Calculations on perovskite potassium zinc fluoride with optB86b-vdW yield a polycrystalline shear modulus G of 37.2 GPa, an effective isotropic Young modulus Y of 96.3 GPa, an aggregate Poisson's ratio of 0.295, an elastic tensor component C11 of 134 GPa, an elastic tensor component C12 of 50.1 GPa and an elastic tensor component C13 of 50.1 GPa. Measurements on it find a shear modulus of 39.2 GPa (Voigt average of measured elastic constants), a Poisson's ratio of 0.289 (cubic perovskite, 295 K, Hill average of measured single-crystal elastic constants, ultrasonic pulse), a C11 of 134.5 GPa and a C12 of 52.7 GPa.
With vdW-DF3-opt2, we obtain for roquesite (copper indium sulfide) a volume of 21.4 Å3/atom. Measurements on it find a volume of 21.20 Å³/atom (diffraction).
With revPBE+D3, we obtain for BaFe2Se3 (Pnma) a calculated band gap of 0.46 eV. When it is measured, the band gap is 0.25 eV (single crystal, 300 K, optical conductivity onset from reflectivity).
Calculations on EuZnGeS4 (Fddd) with PBEsol yield a spin moment per Eu atom of 6.68 Bohr magnetons.